DFT results

| Formula | Symmetry | Case | Method | Remark | Volume per atom [Å^3/atom] | lab value |
|---|---|---|---|---|---|---|
| Pd5TlAs | P4/mmm | - | r2SCAN meta-GGA | - | 16.6 | - |
| GaAlO3 | R3c | -0.5% biaxial strain in the (0001) plane | DFT-LDA | - | 8.8 | - |
| LiAgB2Si2 | P-3m1 | at 6 GPa | SCAN | - | 12.6 | - |
| Ge2C3 | R3m | at 8 GPa | DFT-LDA | - | 10.1 | - |
| HfSnO4 | Cmmm | +0.8% biaxial strain in the (010) plane | PET-OMat-S (machine-learned potential) | - | 12.9 | - |
| Ga2TeSe | P-6m2 | - | PBE+D3(BJ) | - | 27.3 | - |
| SnSiO4 | P21 | +2.4% uniaxial strain along [100] | MACE-MPA-0 (machine-learned potential) | - | 16.0 | - |
| KYGa2Sb2 | Pmm2 | - | SevenNet-l3i5 (machine-learned potential) | doubtful: it relaxed to a cell whose proportions differ from the given one's by over 8% | 30.0 | - |
| InAlO3 | R3c | - | DFT (PBEsol) | - | 10.4 | - |
| Cd5S2Se2Te | I-4m2 | +0.75% biaxial strain in the (100) plane | DFT (PBEsol) | - | 28.1 | - |
| IrRh | Pmmm | - | r2SCAN meta-GGA | - | 14.0 | - |
| ordered Ge0.5Si0.5O2 | P321 | - | DFT (PBEsol) | - | 16.8 | - |
| 6H-SiC | P63mc | - | rev-vdW-DF2 | - | 10.4 | volume = 10.36 Å³/atom (6-layer polytype, diffraction) |
| ordered ZnS0.6Se0.4 | Cm | +1% uniaxial strain along [001] | PET-MAD-S 1.6 (machine-learned potential) | - | 20.9 | - |
| gray selenium (Se) | - | +0.8% biaxial strain in the (0001) plane | DFT-LDA | - | 23.3 | unstrained Se (P3121): volume = 27.26 Å³/atom (diffraction) |
| RhCu3 | Cmme | at 2 GPa | DFT (PBE) | - | 12.7 | - |